Simulation summary

DFT-r2SCAN run on LaNb3O9 [Pnma] finished: volume = 14.0 Å³ per atom
r2SCAN+rVV10 run on Tl2BaSiS4 [P21/c] finished: volume = 27.1 Å³ per atom
r2SCAN+rVV10 run on BiO (bismuth(II) oxide) [R-3m] finished: volume = 22.0 Å³ per atom
DFT-r2SCAN run on cubic pyrochlore calcium pyrotantalate finished: volume = 12.9 Å³ per atom [lab value: volume = 12.67 Å³/atom (diffraction)]
r2SCAN+rVV10 run on CoSbAs [P21/c] finished: volume = 17.4 Å³ per atom
DFT-HSE06 run on Ag20Ge10OS20 [P-1] finished: volume = 22.6 Å³ per atom
DFT-r2SCAN run on Zr12Pb5C8 [P63/mmc] finished: volume = 17.4 Å³ per atom
DFT-r2SCAN run on Ga4As2O9 [Pmc21] finished: volume = 12.2 Å³ per atom
DFT-r2SCAN run on Ba2PdSn [P21/m] finished: volume = 36.1 Å³ per atom
DFT-HSE06 run on CaCeV2O8 [I-4m2] finished: volume = 13.6 Å³ per atom
DFT-r2SCAN run on GdHf16(PN4)(CN2)9N14 [P3] finished: volume = 12.3 Å³ per atom
DFT-r2SCAN run on Ni23B6 [Fm-3m] finished: volume = 9.5 Å³ per atom [lab value: volume = 10.74 Å³/atom (diffraction)]